First-principles data

Task: estimate the r2SCAN meta-GGA result for Cu2BeSnTe4 (I-4).
Answer: enthalpy of formation -0.24 eV/atom

Q: What does r2SCAN+rVV10 give for the (11-20) surface of Cd5Se4S (P3m1)?
A: The specific surface energy is 0.45 J m-2.

Q: What does r2SCAN meta-GGA give for Li2AgF4 (C2/c)?
A: The net spin moment is 0.00 μ_B/atom.

Q: What does r2SCAN+rVV10 give for Bi8PtGe7Se20 (Cm)?
A: The enthalpy of formation is -0.28 eV/atom.

Task: estimate the r2SCAN+rVV10 result for luzonite (Cu3AsS4).
Answer: modulus of rigidity 35 GPa and modulus of elasticity in tension 93 GPa
In experiments on Cu3AsS4 (phase not stated), the shear modulus is 47.5 GPa (298 K, ultrasound) and the Young's modulus is 132 GPa (298 K).

Q: What does a search for surface states (r2SCAN) give for MgTe (F-43m) (face: (1 1 0), atoms: as cut)?
A: The calculated energy range of the band gap covered by surface states is 0.63 eV, the calculated extension of filled surface states into the gap from the valence band edge is 0.12 eV and the calculated extension of empty surface states into the gap from the conduction band edge is 0.52 eV.

Q: What does r2SCAN meta-GGA give for a Sr2PdSn6(20-21) slab (P-3m1)?
A: The work function φ is 3.60 eV.

Task: estimate the the study of a defect in HSE06 (with r2SCAN's lattice and size correction) result for a tin-on-gallium substitution (Sn_{Ga}) in Ga2GeS (I-42d).
Answer: HSE06 donor ionization energy 0.03 eV, HSE06 defect acceptor level above the VBM 1.52 eV and deepest defect level from the nearest band edge (HSE06) 0.03 eV

Q: What does HSE06 hybrid DFT give for CaMg2F6 (C2/m)?
A: The calculated E_gap is 9.35 eV.

Task: estimate the r2SCAN meta-GGA result for Dy2Ta3Ge4 (P21/c).
Answer: enthalpy of formation -0.72 eV/atom

Q: What does r2SCAN+rVV10 give for a Zr2TaGe2(111) slab (P4/mbm)?
A: The work function φ is 4.20 eV.

Q: What does r2SCAN meta-GGA give for a Ba2AlGe2(211) slab (Immm)?
A: The work function φ is 3.11 eV.

Task: estimate the r2SCAN meta-GGA result for the (130) surface of Nb4AlC2 (Cmcm).
Answer: work function φ 4.27 eV

Q: What does r2SCAN+rVV10 give for ScSeS (P-1)?
A: The modulus of rigidity is 34 GPa and the modulus of elasticity in tension is 86 GPa.

Q: What does r2SCAN meta-GGA give for interstitial N in La2MgNbO6 (P21/c) (remark: with one O atom pushed out of its site, with the framework broken)?
A: The single-atom nitrogen binding energy in the host is 0.34 eV.

Q: What does r2SCAN meta-GGA give for Gd2CoSn6 (Cmmm)?
A: The V/N is 24.5 Å³/atom.

Task: estimate the r2SCAN meta-GGA result for full-Heusler Fe2VGa.
Answer: modulus of rigidity 97 GPa and modulus of elasticity in tension 242 GPa

Task: estimate the HSE06 hybrid DFT result for Y6MgSi2S14 (P3).
Answer: calculated minimum direct energy gap 3.18 eV
Experimentally, Y6MgSi2S14 (hexagonal, P63) has a band gap of 2.26 eV.

Task: estimate the r2SCAN meta-GGA result for a Ta3C2(01-15) slab (R-3m).
Answer: work function φ 4.01 eV

Q: What does r2SCAN meta-GGA give for CaGe2O5 (P-1)?
A: The calculated E_gap is 3.37 eV.

Task: estimate the r2SCAN+rVV10 result for BaYIn2 (P4/mmm).
Answer: elongation of the equilibrium crystal habit 1, flatness of the crystal's equilibrium form 1.052, Wulff area fraction of the main facet family 28 %, weighted surface energy of the Wulff shape 0.83 J m-2, nanoparticle formation energy (size 5 nm) -0.386 eV/atom and sphericity Ψ of the equilibrium particle shape 0.96

Task: estimate the HSE06 hybrid DFT result for SnIrSe (P21).
Answer: calculated E_gap 1.21 eV

Q: What does HSEsol give for In2GeTe (I-42d)?
A: The calculated minimum direct energy gap is 0.48 eV, the calculated E_g (with SOC) is 0.29 eV, the D_calc is 5.64 g cm⁻³ and the formation energy with respect to competing phases is 15 meV/atom.

Q: What does r2SCAN meta-GGA give for BaCuAs (P63/mmc)?
A: The bulk modulus is 57 GPa.

Q: What does r2SCAN+rVV10 give for a TlAsSe3(001) slab (P21)?
A: The electron affinity χ from a semilocal functional is 4.32 eV and the semilocal ionization energy is 5.49 eV.

Q: What does r2SCAN+rVV10 give for a KPrTe2(10-14) slab (R-3m)?
A: The specific surface energy is 0.40 J m-2.

Task: estimate the r2SCAN meta-GGA result for chalcopyrite MgSiP2 (I-42d).
Answer: calculated minimum direct energy gap 1.61 eV
In experiments on it, the band gap is 2.34 eV (chalcopyrite, UV-vis-NIR transmittance).

Q: What does GW (G0W0@HSE06) give for Ag2CdSnTe4 (I-42m) (start: HSE06)?
A: The calculated E_gap is 0.79 eV.

Q: What does r2SCAN meta-GGA give for Ca4Rh7Bi6 (Im-3m)?
A: The surface energy of the most stable facet and termination is 0.59 J m-2.

Task: estimate the r2SCAN, for its lowest face result for Sc2PtSi (Amm2).
Answer: specific surface energy 1.17 J m-2 and WF 3.35 eV

Q: What does r2SCAN+rVV10 give for Sc6IrO12 (R-3) (remark: the magnetic order is undecided)?
A: The largest local moment is 1.20 μ_B, the μ_0M is 0.16 T and the energy change from FM to the most stable non-FM ordering is -5 meV per magnetic atom.

Q: What does r2SCAN meta-GGA give for Hf14ZrTcO32 (P1)?
A: The enthalpy of formation is -3.65 eV/atom.